Computed values

wurtzite BeO, under biaxial strain of -1% in the (0001) plane by LDA → strain-induced change in total energy 2.399 meV per atom, direction-averaged in-plane stress σ_ip (positive for tension) -5.909 GPa
AsPSe3 [C2/m] by optB88-vdW → calculated direct band gap 0.632 eV
Sr2ScNbO6 [Amm2, orthorhombic] by revPBE (remark: doubtful: it includes the strain energy of another functional's geometry) → formation enthalpy -2.90 eV atom⁻¹
MgCdS2 [R-3m, rhombohedral], under biaxial strain of -0.75% in the (0001) plane by TASK → electron effective mass m* 0.35 m₀
HfVO4 [P-4m2, tetragonal], fixed HfSnO4 cell by vdW-DF-cx → calculated E_gap 0.00 eV
Cu2HgSiSe4 [I-4], at 2 GPa by PBE+D3 → volume per atom 22.4 Å3/atom
CdBe3SSe3 [R3m, rhombohedral] by LDA → volume per atom 18.3 Å3/atom
MgNiSc4O8 [F-43m] by PET-OMat-S (machine-learned potential) → isotropic aggregate V_P 7.773 km s⁻¹, polycrystalline shear wave velocity 4.118 km s⁻¹, Debye characteristic temperature from elastic data 594.5 K
TaOSe [Cmmm, orthorhombic] by r2SCAN → unit-cell parameter a 6.728 angstrom, b-axis length 9.060 angstrom, unit-cell edge length c 3.257 angstrom, ρ 9.231 g/cm^3, average distance from each atom to its closest neighbor 2.228 angstrom
rock salt AlAs [Fm-3m, cubic] by GFN1-xTB (tight binding) (remark: without LO-TO splitting) → ω_max(Γ) 230 cm-1 [experiment: AlAs (zinc blende, F-43m): highest zone-centre phonon = 363 cm⁻¹ (Raman)]
CdZn4SSe4 [R3m, rhombohedral] by r2SCAN (remark: doubtful: it includes the strain energy of another functional's geometry) → formation enthalpy -0.82 eV atom⁻¹
In3GaSe4 [P3m1, trigonal] by r2SCAN+D3(BJ) → electron effective mass m* 0.11 m₀
Sn2SSe [P4/mmm, tetragonal], uniaxial strain ∥ [100]: -0.8% by SevenNet-0 (machine-learned potential) → volume per atom 26.4 Å3/atom
rock-salt AgCl [Fm-3m], +1.5% uniaxial strain along [001] by r2SCAN → ρ 5.558 g/cm^3, average distance from each atom to its closest neighbor 2.758 angstrom, shortest Cl–neighbor distance in the first coordination shell 2.758 angstrom, maximum first-shell bond length around chlorine 2.814 angstrom, average lateral strain -0.516 % [experiment: unstrained AgCl (cerargyrite, Fm-3m): density = 5.56 g/cm³ (given as specific gravity)]
CSi2 [C2/m, monoclinic] by r2SCAN → avg. NN distance at the C site (4 neighbors) 1.705 angstrom
Be [P6_3/mmc, hexagonal], under biaxial strain of -0.8% in the (0001) plane by PET-OMAD-S (machine-learned potential) → volume per atom 7.7 Å3/atom [experiment: unstrained Be (P63/mmc): volume = 8.11 Å³/atom (diffraction)]
NbTaW2Mo4 [R-3m, rhombohedral] by PET-OMat-S (machine-learned potential) → Voigt–Reuss–Hill shear modulus 103.9 GPa, Young's modulus (Voigt–Reuss–Hill average) 273.3 GPa, elastic modulus C11 380.0 GPa, elastic modulus C12 174.8 GPa, elastic modulus C13 186.6 GPa, elastic modulus C33 369.1 GPa
Sc2Pd3Al3 [P-4m2, tetragonal] by MACE-MPA-0 (machine-learned potential) → bulk elastic modulus 114 GPa
SiGe [R-3m] by r2SCAN → lowest optical phonon frequency at Γ (imaginary shown as negative) 83.77 cm-1
beta-Ag2Te [P21/c] by r2SCAN → unit-cell parameter a 7.990 angstrom, b-axis length 4.500 angstrom, unit-cell edge length c 9.054 angstrom, ρ 8.246 g/cm^3, average distance from each atom to its closest neighbor 2.865 angstrom, conventional-cell β 121.8 deg [experiment: a = 8.162, b = 4.467, c = 8.973 Å (monoclinic beta phase, P21/c setting, on the paper's own axes), density = 8.4 g/cm³ (hessite)]
BaSrMo2O6 [P4/mmm, tetragonal], -3.6% equibiaxial strain in (001), other strain components zero by SCAN → electronic DOS in a window of about ±0.2 eV centered on the Fermi energy 0.314 states/eV per atom
NbO2 [I4_1/amd, tetragonal] by LDA → electronic DOS in a window of about ±0.2 eV centered on the Fermi energy 0.239 states/eV per atom
Rb2Fe3HfF12 [C2/m] by r2SCAN → magnetic moment 0.22 μB per atom
cubic Si3N4, +1% equibiaxial strain in (001), other strain components zero by PBE → average distance from each atom to its closest neighbor 1.827 angstrom, shortest Si–neighbor distance in the first coordination shell 1.800 angstrom, maximum first-shell bond length around silicon 1.907 angstrom
CdZnSi2S6 [R3, rhombohedral], +3.38% shear, axes [11-20] and [1-100] by HSE06@PBE → calculated direct band gap 2.383 eV
Ag3CuNi2Sn2 [P-4m2, tetragonal] by SevenNet-l3i5 (machine-learned potential) (remark: doubtful: it relaxed to a cell whose proportions differ from the given one's by over 8%) → volume per atom 16.2 Å3/atom
wurtzite GaN [P6_3mc, hexagonal], +5.4% shear, axes [0001] and [11-20] by PBE → strain-induced change in total energy 9.548 meV per atom, shear stress τ 4.811 GPa
half-Heusler LuNiBi [F-43m] by PBE (remark: doubtful: the gap is so narrow that the bands may be crossed or inverted) → calculated direct band gap 0.091 eV
K2LiOs2O6 [R-3] by PBE → highest spin moment of any atom 0.373 μB
MoWN2 [P-3m1, trigonal] by PW91 → electronic DOS in a window of about ±0.4 eV centered on the Fermi energy 0.460 states/eV per atom
MgCd4S5 [R3m] by MACE-MPA-0 (machine-learned potential) → volume per atom 25.6 Å3/atom
cubic perovskite SrZrO3 by PBE → ρ 5.176 g/cm^3, average distance from each atom to its closest neighbor 2.260 angstrom, unit-cell parameter a 4.175 angstrom, avg. NN distance at the Zr site (6 neighbors) 2.087 angstrom [experiment: density = 5.48 g/cm³ (cubic perovskite, pycnometry), a = 4.154 Å (cubic perovskite, high-temperature phase, stable above 1360 K)]